DFT results

[PBEsol] Cl2 Hg1 Sb2 Se2 (space group C2/m): formation energy = -0.44 eV per atom
[PBEsol] Zr4PdAg (space group Cmmm): volume per atom = 20.0 Å^3/atom
[SOGGA] Hg2 Pb4 Se3 Te3 (space group Cm): volume per atom = 28.3 Å^3/atom
[LDA] N2 Pb1 Sr1 (space group I-42d): calculated band-gap energy = 0.38 eV
[MACE-MPA-0 (machine-learned potential)] GaN (space group R3m), at 5 GPa: volume per atom = 11.3 Å^3/atom; vs measured: GaN (P63mc) at ambient pressure: volume = 11.52 Å³/atom (diffraction)
[PBEsol] B2 Re1 (space group P6_3/mmc): volume per atom = 8.8 Å^3/atom
[LDA] Al4 Cu1 Ga1 O8 (space group R3m): formation energy = -2.75 eV per atom
[PET-OMat-S (machine-learned potential)] Al2 N1 P1 (space group P3m1), (11-20) biaxial strain, ε = -0.8% (remark: without LO-TO splitting): highest optical phonon frequency at Γ = 639 cm^-1